Within DFT (LDA), Mn₃Co₂NiGe₆ (space group Cmmm) is found to have a magnetic moment of 0.33 μB per atom. Within PBE+D3(BJ), ordered Sn₀.₅Si₀.₅O₂ (space group P2) (+3% strain along [100], no Poisson relaxation) is found to have a theoretical smallest direct gap of 2.130 eV. SnPtS₄ (space group P2/m) was studied in PBE+D3(BJ), where its density equals 6.123 g/cm³, its mean distance to the nearest neighbour equals 2.430 Å, its lattice constant a equals 5.283 Å, its lattice constant b equals 3.630 Å, its lattice constant c equals 6.252 Å and its β of the conventional cell equals 90.75 °. PbGe₂SnTe₅ (space group P3m1) ((0001) plane strained biaxially by +2%) was studied in rev-vdW-DF2 (remark: doubtful), where its density of states within about 0.2 eV of the Fermi level equals 0.494 states/eV per atom. MoRuSe₂Te₂ (space group P2/m) was studied in PET-OMat-S (machine-learned potential), where its volume equals 21.8 Å³ per atom. Within DFT-PBEsol, TlGaBi₂ (space group P4/mmm) ((001) plane strained biaxially by +2%) (remark: doubtful) is found to have a density of states within about 0.2 eV of the Fermi level of 0.434 states/eV per atom, a mean Fermi velocity of 6.118 10⁵ m/s and an energy relative to the unstrained cell of 3.333 meV/atom. SnSi₅ (space group I4̄m2) (keeping the GeSi₅ lattice) was studied in PET-OMat-S (machine-learned potential) (remark: without LO-TO splitting), where its highest zone-center phonon equals 516 cm⁻¹. Within MACE-MPA-0 (machine-learned potential), CdSnCuO3 (space group Pmm2) is found to have a volume of 18.4 Å³ per atom. Within DFT-PBEsol, hexagonal InN (remark: without LO-TO splitting) is found to have a highest zone-center phonon of 566 cm⁻¹. In experiments on InN (F-43m), the highest zone-centre phonon is 457 cm⁻¹ (film, Raman scattering). Within DFT-PBEsol, ordered ZnS₀.₇₅Te₀.₂₅ (space group P3m1) is found to have a volume of 21.3 Å³ per atom. Within DFT-PBEsol, InGaAlN₃ (space group Cmc2₁) (under 5 GPa) is found to have an electron effective mass of 0.18 electron masses. Ba2ScTaO6 (space group P4/mmm) was studied in SevenNet-l3i5 (machine-learned potential), where its bulk modulus equals 141 GPa. Within DFT-PBE, Al8P7As (space group Pmm2) (+1% uniaxial strain along [010]) is found to have a lattice constant a of 3.914 Å, a lattice constant b of 7.908 Å, a lattice constant c of 11.00 Å, a density of 2.476 g/cm³, a mean distance to the nearest neighbour of 2.393 Å and a shortest distance from P to its first shell of neighbours of 2.384 Å. marcasite-type RuP₂ ((100) plane strained biaxially by -1.5%) was studied in DFT-PBEsol, where its lattice constant a equals 5.154 Å, its lattice constant b equals 5.781 Å, its lattice constant c equals 2.819 Å, its density equals 6.447 g/cm³, its mean distance to the nearest neighbour equals 2.259 Å and its shortest distance from Ru to its first shell of neighbours equals 2.313 Å. Experimentally, RuP2 (Pnnm) has a = 5.117, b = 5.891, c = 2.871 Å (diffraction, on the paper's own axes). Experimentally, unstrained RuP2 (loellingite, Pnnm) has a density of 6.256 g/cm³ (298 K). Within Vashishta (force field), β-tridymite SiO₂ (+2.4% axial strain in the [112̄0] direction) is found to have a volume of 17.3 Å³ per atom. Measurements on unstrained SiO2 (P63/mmc) find a volume of 15.23 Å³/atom (diffraction). Within MACE-MPA-0+D3(BJ) (machine-learned potential), InGa₅P₃As₃ (space group Pm) is found to have a volume of 22.4 Å³ per atom.